First-principles data

Crystal	Space group	System	experiment	Method	Result
MgNi₂GeO₅	#74	-	-	r2SCAN+U	largest atomic moment 1.68 μB; magnetisation 0.13 T; lead of parallel spins over the best other order -52 meV per magnetic atom
Bi₄O₅S	#37	-	-	r2SCAN+rVV10	density 9.11 g/cm³; energy above competing phases 20 meV/atom; cohesive energy 3.96 eV/atom
LiCuTe	#216	-	-	r2SCAN+rVV10	formation energy -0.5 eV per atom
Cu5InTe4	P1	-	-	r2SCAN+rVV10	density 6.74 g/cm³; energy above competing phases 31 meV/atom; cohesive energy 3.47 eV/atom; states at Fermi level 0.03 per eV per atom
LiCuMgSiS4	I-4	-	-	r2SCAN	shear modulus 25 GPa; Young's modulus 66 GPa
NaAl(CO₃)(OH)₂	#74	-	-	HSE06	computed least direct gap 7.26 eV
Dy₂Mn₃Co₇	#164	transition: Curie	-	r2SCAN linear response, Monte Carlo	Curie temperature by linear response 1345 K
KBaSbO₄	#129	-	-	HSE06	computed band gap 3.6 eV
WO₃(N₂O₄)	#81	-	-	r2SCAN+rVV10	computed least direct gap 1.12 eV
ScGa	#63	-	volume 19.98 Å³/atom (diffraction)	r2SCAN	volume 20 Å³ per atom
FeNiSbAs	#11	-	-	r2SCAN	density 8.05 g/cm³; energy above competing phases 61 meV/atom; cohesive energy 3.81 eV/atom; states at Fermi level 0.47 per eV per atom
MoGe₃P₅	#2	-	-	r2SCAN	density 4.76 g/cm³; energy above competing phases 88 meV/atom; cohesive energy 3.94 eV/atom; states at Fermi level 0.05 per eV per atom
NaFeO(SeO₃)	#19	-	-	r2SCAN+U+rVV10	density 4.15 g/cm³
Mn2SnGe	P21/m	-	-	r2SCAN	volume 18 Å³ per atom
Na₃AcBi₂Se₆	#12	-	-	r2SCAN+rVV10	net magnetic moment 0.0 μB per atom
K₇Ba₂Ta₃Se₁₅	#4	-	-	rev-vdW-DF2	density 5.10 g/cm³; energy above competing phases 32 meV/atom